DFT results

YSeO (No. 64) (constrained to the YSO lattice) was studied in r2SCAN meta-GGA, where its nearest-neighbor distance averaged over all atoms equals 2.260 Å and its average Se-site bond length (first coordination sphere) equals 2.341 Å.

Within HSE06 hybrid DFT, ZnO (F-43m) is found to have a V/N of 11.9 Å3/atom. Experiment gives ZnO (P63mc) a volume of 11.90 Å³/atom (293 K, diffraction).